Calculated properties

[DFT-PBEsol] Co3Fe2Pt3 in Pmmm (remark: doubtful: it includes the strain energy of another functional's geometry): energy of formation = -0.10 eV/atom
[PET-OMat-S (machine-learned potential)] HfSi4Ti2Zr in Pm: energy of formation = -0.81 eV/atom
[revTPSS] S2SnTaTe2 in P-6m2 (remark: doubtful: it includes the strain energy of another functional's geometry): energy of formation = -0.52 eV/atom
[vdW-DF2] TaWMo2Te8 in P3m1 (remark: doubtful: it includes the strain energy of another functional's geometry): energy of formation = 0.09 eV/atom
[MACE-MPA-0 (machine-learned potential)] Mn2SeTe in P-4m2 (remark: not the ground state): energy of formation = -0.28 eV/atom
[DFT-PBE] CoPtSi4 in R-3m: energy of formation = -0.45 eV/atom
[DFT-PBE] Ge3Si in Cmcm: energy of formation = 0.02 eV/atom
[DFT-PBE] Cu5Sn3 in P-6m2: energy of formation = 0.13 eV/atom
[vdW-DF-cx] Pb2Se3Te3Zr2 in Amm2 (remark: doubtful: it includes the strain energy of another functional's geometry): energy of formation = -0.67 eV/atom
[TPSS] C2HfSi in R3m (remark: doubtful: it includes the strain energy of another functional's geometry): energy of formation = -0.11 eV/atom
[SevenNet-0 (machine-learned potential)] AuLiS2 in C2/c: energy of formation = -0.43 eV/atom
[DFT-PBEsol] BBe2F2KO3 in R32: energy of formation = -2.88 eV/atom
[DFT-r2SCAN] BiBrZn2 in R-3m: energy of formation = -0.12 eV/atom
[DFT-PBEsol] ε-NTi2 in P4_2/mnm: energy of formation = -1.49 eV/atom; vs expt.: formation enthalpy = -397.4 kJ/mol (handbook value quoted as experimental)
[PBE+D3(BJ)] S4Se4Sn3Ti in P3m1: energy of formation = -0.63 eV/atom
[DFT-PBE] GeSiSn2 in R3m: energy of formation = 0.18 eV/atom
[PBEsol+D3(BJ)] AuIn4 in Ccce (remark: doubtful: it includes the strain energy of another functional's geometry): energy of formation = -0.08 eV/atom
[PBE+D3(BJ)] STe3Zn4 in Cc, P1 order with 42% unlike pairs (remark: doubtful: it includes the strain energy of another functional's geometry): energy of formation = -0.45 eV/atom
[AM05] Bi2NaSb2Sc in Pm: energy of formation = -0.35 eV/atom
[r2SCAN+rVV10] CrGe2Mn in Fm-3m (remark: doubtful: it includes the strain energy of another functional's geometry): energy of formation = 0.23 eV/atom
[PBE+D3(BJ)] As3In5PSb in Cm: energy of formation = -0.15 eV/atom
[WC] HfO5W in I4mm: energy of formation = -2.69 eV/atom
[optB88-vdW] AgCu2Sn in F-43m: energy of formation = 0.18 eV/atom
[DFT-PBE] MnMoP2 in P-3m1: energy of formation = -0.58 eV/atom
[DFT-PBEsol] AgLiSb2Sn in P-4m2 (remark: doubtful: it includes the strain energy of another functional's geometry): energy of formation = -0.12 eV/atom
[rSCAN] Pt7Si4 in P-6m2: energy of formation = -0.41 eV/atom
[DFT (LDA)] S7SeSn4 in P3m1 (remark: doubtful: it includes the strain energy of another functional's geometry): energy of formation = -0.49 eV/atom
[DFT (LDA)] HfN3TiZr in P3m1 (remark: doubtful: it includes the strain energy of another functional's geometry): energy of formation = -2.11 eV/atom
[DFT-PBEsol] GeNi2Si in P2_1: energy of formation = -0.35 eV/atom
[DFT (LDA)] Br2CoO2Sr2 in I4/mmm (remark: doubtful: it includes the strain energy of another functional's geometry): energy of formation = -2.36 eV/atom
[optB88-vdW] MoSSe in P-6m2 (remark: doubtful: it includes the strain energy of another functional's geometry): energy of formation = -0.84 eV/atom
[DFT-PBE] GeSi2Sn in P3m1: energy of formation = 0.12 eV/atom